- TaNb2N3 (P-6m2), neutral N self-interstitial, supercell of 24 atoms: r²SCAN maximum displacement of a host atom from its unrelaxed position 0.663 Å
- ZrTiTaN3 (P3m1): GGA-PBEsol D(E) averaged from about 0.4 eV below to about 0.4 eV above EF 0.381 states/eV per atom
- Fe2PBr (P4mm), sheet, 2 layers: rev-vdW-DF2 D(E) averaged from about 0.2 eV below to about 0.2 eV above EF 0.707 states/eV per atom, electron spin polarization in an energy window around EF -19.14 %, maximum site-projected spin moment 2.262 μB
- Sn3PbSeS3 (P4/mmm): vdW-DF2 (remark: doubtful: the cell and its end members may not have kept one structure) energy of mixing ΔE_mix (reference states: Sn3PbSe4 and Sn3PbS4, both in space group Pm-3m) 11.47 meV per atom
- Cd4SSeTe2 (R3m), neutral Cd-site vacancy (next to 1 S and 3 Se), supercell of 32 atoms: GGA-PBEsol average displacement of first-nearest-neighbor atoms away from the defect site -0.138 Å, maximum displacement of a host atom from its unrelaxed position 0.175 Å
- ordered MnSe0.5Te0.5(11-20) slab (R3m), 4.2 Å thick: GGA-PBEsol (remark: not the ground state) magnetic moment per atom 2.48 Bohr magnetons per atom
- CsBe2BO3F2 (R32), Cl substituting for O, substitution level 1/12: r²SCAN cell length a 4.554 Å, c-axis lattice parameter 21.18 Å, average distance from the dopant site to its nearest neighbor 1.793 Å, ΔV_atom/V_atom 3.229 %
- AgCuS (Cmcm), (100) surface, 5.8 Å film: GGA-PBE computed VBM–CBM gap 1.68 eV [lab value: bulk AgCuS (room-temperature orthorhombic (beta), Cmc21): band gap = 0.9 eV (optical diffuse reflectance)]